DFT results

Task: estimate the PBEsol result for Ta2O5 (space group C2/m) (-0.8% uniaxial strain along [010]).
Answer: d_max from O to its first coordination shell 2.068 Å and mean transverse normal strain 0.786 %

Q: What does PBEsol give for WZ aluminium arsenide?
A: The bulk elastic modulus is 72 GPa.
In the lab, AlAs (F-43m) shows a bulk modulus of 74 GPa (X-ray diffraction in a diamond anvil cell).

Task: estimate the PBE result for Cu2CdSn (space group #187) (+2.4% biaxial strain parallel to (11-20), zero out-of-plane strain).
Answer: average nearest-neighbor distance 2.660 Å, minimum distance from Sn to its nearest neighbors 2.766 Å and d_max from Sn to its first coordination shell 2.769 Å

Task: estimate the PET-OMat-S (machine-learned potential) result for BaIr2B2 (space group I4/mmm).
Answer: ΔE_f -0.49 eV/atom

Q: What does PBEsol give for In6Sn (space group C2/m) (-1.5% biaxial strain in the (001) plane)?
A: The a-axis lattice constant is 22.14 Å, the lattice parameter b is 4.888 Å, the c lattice constant is 3.273 Å, the ρ_calc is 7.586 g/cm^3, the average nearest-neighbor distance is 3.155 Å and the minimum distance from Sn to its nearest neighbors is 3.198 Å.

Q: What does PBEsol give for IrCo3 (space group #187) (+2% biaxial strain parallel to (0001), zero out-of-plane strain)?
A: The computed band gap is 0.00 eV.

Q: What does rSCAN give for Zr2Fe4SnC (space group P4/mmm) (remark: doubtful: it includes the strain energy of another functional's geometry)?
A: The ΔE_f is 0.63 eV/atom.

Task: estimate the PET-MAD-S 1.6 (machine-learned potential) result for W2MoTi3Si3 (space group #107).
Answer: ΔE_f -0.23 eV/atom

Task: estimate the PET-OMat-S (machine-learned potential) result for Li3Nb2Ir3B (space group #160).
Answer: ΔE_f -0.17 eV/atom

Task: estimate the PBE result for Heusler Co2MnSb.
Answer: net magnetic moment μ 1.49 μ_B/atom

Q: What does r2SCAN give for Li2NbSe2 (space group #115) (using the Li2CrSe2 cell parameters)?
A: The near-Fermi-level density of states (DOS, window half-width ≈ 0.2 eV) is 0.965 states/eV per atom.

Task: estimate the revPBE result for Cu3Au-type Pt3In.
Answer: electronic density of states at the Fermi level N(E_F) 0.800 states/eV per atom and mean Fermi speed 3.906 10⁵ m/s